formula; space group; case; observed; functional; remark; volume [Å³/atom]
sodium indium phosphide (Na3InP2); #72; (001)-plane biaxial strain: -3%; unstrained Na3InP2 (P21/c): volume 22.15 Å³/atom (diffraction); WC; -; 24
NiAs-type IrSn; P63/mmc; at 3 GPa; IrSn (P63/mmc) at ambient pressure: volume 19.05 Å³/atom (diffraction); r2SCAN; -; 19
sodium gold bromide (Na4AuBr3); #65; -; -; HSE06; -; 27
AlBr2I; P-1; at 6 GPa; -; HSE06+D3; -; 26
Pb7Sn3; C2/m; +2% biaxial strain in the (001) plane; -; PBEsol; -; 30
W2GaC; P63/mmc; -; -; HSE06; -; 13
strontium thallium gallium phosphide (Sr2TlGa3P4); #8; -; -; r2SCAN; -; 24
WRu2Zn; Fm-3m; at 10 GPa; -; PET-OMat-S (machine-learned potential); -; 14
gallium nitride (GaN); -; (11-20)-plane biaxial strain: +3%; unstrained GaN (P63mc): volume 11.52 Å³/atom (diffraction); AM05; -; 12
Al6P5As; C222; -; -; GFN1-xTB (tight binding); -; 21
beryllium mercury zinc telluride (Be2HgZnTe4); #25; -; -; N12; -; 27
Ga3BP4; #38; -; -; HSE06; -; 18
Hf-Nb compound HfNb5; #65; -; -; HSE06; -; 19
Cu2Ga2SeTe3; C2; -; -; PET-OMat-S (machine-learned potential); -; 27
sodium tantalum bismuth oxide (Na2TaBiO6); #146; (10-10)-plane biaxial strain: +1.6%; -; PBEsol; -; 13
TiRhAu; C2/c; -; -; PBEsol; -; 15
In4BiSb3; I4mm; -; -; HSE06+D3(BJ); -; 27
GeO2; #15; -; GeO2 (P42/mnm): volume 9.22 Å³/atom (diffraction); MACE-MPA-0 (machine-learned potential); -; 14
Ga2AlNP2; #44; at a pressure of 2 GPa; -; PET-OMat-S (machine-learned potential); -; 17
Y2ZrScP2; Immm; -1.6% biaxial strain in the (001) plane; -; PET-OMAD-S (machine-learned potential); -; 20
Nb-Mn-Re compound Nb10MnRe; #139; -; -; r2SCAN+rVV10; -; 17
calcium silver silicide (Ca3Ag2Si); #123; -; -; AM05; -; 23
In3AlAs2SbP; #8; -; -; mBEEF; -; 28
Mn2Ge2STe3; R3m; -; -; MACE-MPA-0 (machine-learned potential); not the ground state; 24